Simulation summary

AuCu3In (001) surface [Imma], 6.4 Å film by r2SCAN => work function 4.15 eV
GdO2 [C2/m] by PBEsol => shortest interatomic distance 1.477 Å
Cs2SrSn2Se4 [C2/m] by DD-r²SCANH => theoretical width of the largest electronic gap close to EF 1.707 eV, theoretical HOMO-LUMO gap 1.707 eV
Zr3S [P1], point defect Va_Zr^0 (13-fold site), 32-atom cell, S-rich by HSE06 (remark: doubtful: it includes the strain energy of another functional's geometry) => defect formation enthalpy ΔHf 0.76 eV
HfZrCoAs [P2_1/m] by PET-OMat-S (machine-learned potential) (remark: without LO-TO splitting) => highest-frequency Γ mode without LO–TO splitting 240 1/cm
TaPdZn2 (110) surface [P4/mmm], 8.1 Å film by HSE06 => theoretical bandgap 0.00 eV
NiCu3Al3 [R3m] by EAM (force field) (remark: doubtful: it relaxed to a cell whose proportions differ from the given one's by over 8%) => second-order elastic constant C44 23.18 GPa, Poisson's ratio from the Hill-averaged bulk and shear moduli 0.365, polycrystalline P-wave velocity 4.559 km/s, transverse elastic wave velocity in the polycrystal 2.100 km/s, ΘD (elastic) 292.8 K
1T-HfS2, point defect Bi_S, 1 in 18 by r²SCAN+D3(BJ)-ATM => theoretical width of the largest electronic gap close to EF 0.253 eV, theoretical HOMO-LUMO gap 0.000 eV [measured: undoped HfS2 (P-3m1): band gap = 1.7 eV]